Simulation summary

crystal & symmetry & case & lab value & functional & volume in the local-density approximation [Å³/atom] & LDA-calculated formation enthalpy ΔH_f at 0 K [eV atom⁻¹] \\
\hline
Mg2Na2Br3Cl3 & R3, No. 146 & compare: mixture & - & DFT-LDA & 23.00 & -1.753 \\
PaSi3 & Pm-3m, No. 221 & compare: mixture & - & DFT-LDA & 16.67 & -0.479 \\
TlSe-type GaInTe2 & - & compare: elements & - & DFT-LDA & 27.48 & -0.254 \\
PtSrGe & Pnma, No. 62 & compare: structure & - & DFT-LDA & 20.37 & -0.855 \\
SnCdCa & P-62m, No. 189 & compare: structure & - & DFT-LDA & 24.47 & -0.586 \\
β-Bi2Pd & - & compare: structure & volume 24.46 Å³/atom (diffraction) & DFT-LDA & 23.50 & -0.222 \\